1. Cu4In2MgTi in #123, Sc_Ti, 1 in 4: AM05 DOS within ~0.4 eV of EF 0.344 states/eV per atom
2. MnPdS2 in R-3m, (10-10) surface, 5.4 Å film: PBEsol+DMFT largest lasting magnetic moment of any d shell in the paramagnetic regime 2.848 μ_B, maximum equal-time d-shell moment 3.187 μ_B
3. Mg4SeTe3 in #160: r²SCAN calculated band-gap energy 2.58 eV
4. MgS4Sc2 thiospinel: PET-OMat-S (machine-learned potential) volume 21.9 Å³ per atom; vs observed: volume 21.43 Å³/atom (diffraction)
5. CoIr7 in #225, Cu_Co, 1 in 4: MACE-MPA-0 (machine-learned potential) energy of substitution 0.41 eV
6. PPdSc in #157, Au_Pd, 1 in 9: HSE06 (remark: doubtful: the average over energy may be far from the value at the Fermi level itself, and can even change the other way) DOS within ~0.4 eV of EF 0.144 states/eV per atom
7. bismuth orthosilicate (Bi4Si3O12) in #220, Pt_Bi, 1 in 8: PBEsol net spin magnetisation per cell 1 μ_B, largest local spin magnetic moment μ_spin 0.466 μ_B
8. MoS8WZr2 in #25, Se_S (next to 2 Mo and 1 Zr), 1 in 16: HISS DOS within ~0.4 eV of EF 0.296 states/eV per atom
9. N2NbTa in #164, V_N⁰, 36-atom cell: optB88-vdW DOS within ~0.4 eV of EF 0.386 states/eV per atom
10. thortveitite-type scandium digermanate, Hf_Sc, 1 in 6: r²SCAN calculated widest band gap in the vicinity of the Fermi level 4.998 eV, calculated energy gap between occupied and unoccupied states 0.000 eV
11. Fe6GeSi in #123, C_i⁰, 32-atom cell: SCAN+rVV10 DOS within ~0.4 eV of EF 0.602 states/eV per atom, spin polarisation in the vicinity of the Fermi level -17.94 %, net spin magnetisation per cell 53.59 μ_B, largest local spin magnetic moment μ_spin 2.485 μ_B
12. (001)-oriented GeO4Ti surface in #14, 4.9 Å film: PBEsol+U (remark: doubtful: it includes the strain energy of another functional's geometry) surface energy σ 1.29 J m⁻²
13. N3NbTa2 in #194, V_Nb⁰, 48-atom cell, from the pure elements: PET-OMat-S (machine-learned potential) E_f 2.07 eV
14. Ba2InGa7 in P-4m2, neutral In-on-Ga antisite (site 2 of 5), 30-atom cell: r²SCAN mean radial shift ⟨Δr⟩ of the defect's first neighbours (negative if inward) 0.098 angstrom, largest displacement of a host atom 0.099 angstrom
15. (100)-oriented Cu6MnPt2 surface in #12, 15.8 Å film: LDA (remark: not the ground state) magnetic moment per atom 0.43 μB per atom
16. WP2 in C2/m, neutral C interstitial, 36-atom cell, W-rich: PET-OMat-S (machine-learned potential) E_f 3.24 eV
17. Al5W in #182, Hg_Al (site 1 of 3), 1 in 30: rVV10 (remark: doubtful: it includes the strain energy of another functional's geometry) energy of substitution 2.09 eV
18. Pb4S2SeTe in #6, V_S⁰ (site 1 of 2), 32-atom cell, from the pure elements: r2SCAN+rVV10 E_f 2.72 eV
19. Mg2SSe in #122, I_S, 25% I: HSE06 calculated widest band gap in the vicinity of the Fermi level 2.340 eV, calculated energy gap between occupied and unoccupied states 0.299 eV, net spin magnetisation per cell 1 μ_B, largest local spin magnetic moment μ_spin 0.055 μ_B
20. AuCu7Sn8 in #10, H_i⁰, 32-atom cell, from the pure elements: PET-OMat-S (machine-learned potential) E_f 0.57 eV
21. Cr2FeMoTa2 in #12: SevenNet-0 (machine-learned potential) ΔEf -0.20 eV atom⁻¹
22. GdCu2In, (110) film, about 9 Å thick, with Ti for the outermost Gd: PBEsol electron work function 4.36 eV
23. Ni3Si8Ti in #12, Sb_Si (site 2 of 4), 1 in 24: HSE06 DOS within ~0.4 eV of EF 0.334 states/eV per atom
24. Ba3C4Co in #2: r2SCAN-L DOS within ~0.4 eV of EF 0.435 states/eV per atom
25. CaPuO4 in R-3m, neutral Ca-on-Pu antisite, 24-atom cell: PBEsol+U (remark: doubtful) DOS within ~0.4 eV of EF 0.412 states/eV per atom, spin polarisation in the vicinity of the Fermi level 0.42 %
26. AsCuGa2Se2 in #36: SG4 calculated band-gap energy 0.16 eV
27. monoclinic gadolinium sesquioxide in #12, Ta_Gd (site 1 of 3), 1 in 12: MACE-MPA-0 (machine-learned potential) energy of substitution 3.26 eV
28. Al2LaMgPt4 in #166, Cd_Al, 1 in 8: r²SCAN energy of substitution 1.60 eV
29. SrAu3Sn2 in P-1, neutral Sn vacancy (8-fold site), 24-atom cell: r²SCAN mean radial shift ⟨Δr⟩ of the defect's first neighbours (negative if inward) -0.088 angstrom, largest displacement of a host atom 0.442 angstrom
30. HgIn2PbI2Cl2 in Cm: LDA (remark: doubtful: it includes the strain energy of another functional's geometry) ΔEf -0.91 eV atom⁻¹
31. BaGa2Ni in #11: HSE06 calculated band-gap energy 0.00 eV
32. (110)-oriented AgGd2Zn surface in #123, 7.6 Å film: BEEF-vdW magnetic moment per atom 3.65 μB per atom